Within mBEEF, Tl₂PdHgI₆ (#12) is found to have a calculated lowest direct bandgap of 1.698 eV. Al₂B₃N₅ (#119) (pressure: 2.5 GPa) was studied in PBEsol, where its calculated lowest direct bandgap equals 3.143 eV. Within HSE06, CdB₂SiO₆ (#148) is found to have a calculated lowest direct bandgap of 6.442 eV. Within PBEsol, InGa3N4 (R3m) is found to have a calculated lowest direct bandgap of 0.559 eV. In experiments on InGa3N4 (alloy, P63mc), the band gap is 2.55 eV (film, 105 nm, 295 K, optical transmission). Rb2ZnGeSe4 (I-42m) was studied in PBEsol, where its calculated lowest direct bandgap equals 1.934 eV. Within optB88-vdW, GaAl₅As₅Sb (#156) is found to have a calculated lowest direct bandgap of 0.164 eV. B1 BaTe (pressure: 0.5 GPa) was studied in GW (G0W0@PBE), where its calculated lowest direct bandgap equals 2.821 eV. Within r²SCAN+rVV10, LaInCu₂O₄ (#164) (lattice fixed to that of LaYCu₂O₄) is found to have a calculated lowest direct bandgap of 0.714 eV. Within HSE06, NaYSSe (#160) is found to have a calculated lowest direct bandgap of 3.820 eV. Within LDA, KMgBO₃ (#15) is found to have a calculated lowest direct bandgap of 4.724 eV. Within DD-RSH-CAM, monoclinic Y₂O₃ (#12) (uniaxial strain ∥ [100]: +1.5%) is found to have a calculated lowest direct bandgap of 7.287 eV. Experiment gives unstrained Y2O3 (Ia-3) a band gap of 5.6 eV (approximate value). HfTiO₄ (#141) (lattice fixed to that of HfSiO₄) was studied in LDA, where its calculated lowest direct bandgap equals 4.013 eV. LiAlS₂ (#166) (lattice fixed to that of LiRhS₂) was studied in mTASK, where its calculated lowest direct bandgap equals 5.135 eV. Within LDA, Ca₃NSb (#221) is found to have a calculated lowest direct bandgap of 0.232 eV. Within DD-r²SCANH, PbBi₂O₄ (#166) is found to have a calculated lowest direct bandgap of 3.384 eV. Ba₄CaTe₅ (#139) was studied in HSE06, where its calculated lowest direct bandgap equals 2.258 eV. Within LDA, CaMg2N2 (P-3m1) (-0.75% uniaxial strain along [0001]) is found to have a calculated lowest direct bandgap of 2.213 eV. Experimentally, unstrained CaMg2N2 (trigonal P-3m1) has a band gap of 3.2 eV (powder, 300 K, diffuse reflectance). Within HSE06, ScAlN₂ (#156) (pressure: 10 GPa) is found to have a calculated lowest direct bandgap of 3.206 eV. Within HSEsol, CuAgHgSiSeTe₃ (#1) (lattice fixed to that of NaAgHgSiSeTe₃) is found to have a calculated lowest direct bandgap of 0.940 eV. Within HISS, Ga₅Al₂As₄Sb₃ (#160) (under biaxial strain of -1.5% in the (101̄0) plane) is found to have a calculated lowest direct bandgap of 0.594 eV, an energy relative to the unstrained structure of 5.469 meV per atom and a direction-averaged in-plane stress σip (positive for tension) of -2.373 GPa. Within HSE06, Sc2S3 (R-3) (at 1 GPa) is found to have a calculated lowest direct bandgap of 2.805 eV. Measurements on Sc2S3 (Fddd) at ambient pressure find a band gap of 2.8 eV. Within B3LYP, CsIrSe2 (P63/mmc) (on the lattice of CsIrS2) is found to have a calculated lowest direct bandgap of 2.416 eV. Within B3PW91, Cs₂PdH₄ (#136) (uniaxial strain ∥ [001]: +2.4%) is found to have a calculated lowest direct bandgap of 4.586 eV. scheelite CaWO₄ was studied in optB88-vdW, where its calculated lowest direct bandgap equals 4.187 eV. Within r²SCAN+rVV10, CaTl2SiSe4 (I-42m) is found to have a calculated lowest direct bandgap of 1.160 eV. Within HSE06, NaBO₂ (#36) (ε = +3% along [010], all other strain components zero) is found to have a calculated lowest direct bandgap of 5.878 eV, an energy relative to the unstrained structure of 3.789 meV per atom and a σ (uniaxial, tension positive) of 3.011 GPa. AgHg₂ScSe₄ (#121) (lattice fixed to that of AgHg₂AlSe₄) was studied in evGW@r²SCAN, where its calculated lowest direct bandgap equals 1.759 eV. Within r²SCANh, In4P2AsSb (I-4) is found to have a calculated lowest direct bandgap of 0.803 eV. Within HSE06, Cu₂ScAlSe₄ (#121) (under biaxial strain of +1.5% in the (001) plane) is found to have a calculated lowest direct bandgap of 2.418 eV, an energy relative to the unstrained structure of 2.257 meV per atom and a direction-averaged in-plane stress σip (positive for tension) of 1.031 GPa. Within HSE06, Sn4Pb2SeTe5 (P3m1) is found to have a calculated lowest direct bandgap of 0.352 eV. Within RS-DDH, Ruddlesden–Popper Sr3Ti2O7 (I4/mmm) is found to have a calculated lowest direct bandgap of 4.100 eV. Within evGW0@r²SCAN, PdPbF₆ (#148) (under biaxial strain of -2% in the (0001) plane) is found to have a calculated lowest direct bandgap of 5.349 eV.